First-principles data

BeCa2N2 in I4/mmm | DD-RSH-CAM | calculated band-gap energy: 2.49 eV
Cr3KAs3 in P21/m | HSE06 hybrid DFT | calculated band-gap energy: 0.00 eV
CuLi5As2 in P-6m2 | HSE06 hybrid DFT | calculated band-gap energy: 0.00 eV
SnCaN2 in R-3m | HSE06 with spin-orbit coupling | calculated band-gap energy: 2.77 eV; vs measured: band gap = 2.3 eV (UV-vis diffuse reflectance)
Tl2BaCr2O8 in R-3m | HSE06 hybrid DFT | calculated band-gap energy: 3.33 eV
CuAu-I Ga0.5Al0.5As | HSE06 hybrid DFT | calculated band-gap energy: 1.85 eV
PtBeBr4 in C2/c | HSE06+D3 | calculated band-gap energy: 2.93 eV
PtK4Te2 in R-3m | r2SCAN+rVV10 | calculated band-gap energy: 1.68 eV
HfMnO3 in Pna21 | r2SCAN+U | calculated band-gap energy: 3.59 eV
Ag2CaSrP2 in P-3m1 | HSE06 hybrid DFT | calculated band-gap energy: 0.87 eV
Ti2Pr2O3Se2 in I4/mmm | r2SCAN meta-GGA (remark: 4f levels left out) | calculated band-gap energy: 0.00 eV
rhombohedral CsGeCl3 in R3m | HSEsol | calculated band-gap energy: 4.80 eV